Pb2Sn2S3Te in Amm2 by r2SCAN+rVV10 => lowest optical phonon at the zone centre (negative if imaginary) -42.38 cm⁻¹
Y2PtCu in Amm2 by DFT-r2SCAN => volume 22 Å³/atom
Ba2LuPO6 in Fm-3m, +1.6% equibiaxial strain in (001), other strain components zero by DFT-HSE06 => theoretical band gap 6.0 eV
K2AcYSe4 in P2/m by HSE06+BSE => refractive index at 589 nm with excitons 2.582
YHfZr2N in P4/mmm by PET-MAD-S 1.6 (machine-learned potential) => bulk modulus 107 GPa
Al3NSb2 in I-4m2 by DFT-r2SCAN => lowest optical phonon at the zone centre (negative if imaginary) 53.97 cm⁻¹
Sr2SCl2 in P-3m1 by DFT (LDA) => electron effective mass 0.62 m_e
RbLiCl2 in P4/nmm by DFT-HSE06 => volume 27 Å³/atom
IrSb3 in Im-3, -2.4% biaxial strain in the (111) plane by DFT-r2SCAN => lattice constant a 9.235 Å, density 9.415 g/cm³, mean distance to the nearest neighbour 2.602 Å, shortest distance from Ir to its first shell of neighbours 2.600 Å, longest distance from Ir to its first shell of neighbours 2.632 Å, strain normal to the (111) plane 1.777 % [observed: unstrained IrSb3 (Im-3): a = 9.253 Å; unstrained IrSb3 (skutterudite, Im-3): density 9.35 g/cm³]
RhCo2Al4 in R-3m by vdW-DF2 => density of states within about 0.2 eV of the Fermi level 0.678 states/eV per atom
Sr4ZnIn in P4/mmm by DFT-HSE06 => volume 40 Å³/atom
Sc2O2S in P-3m1, +1.5% biaxial strain in the (0001) plane by mBJ => theoretical smallest direct gap 3.809 eV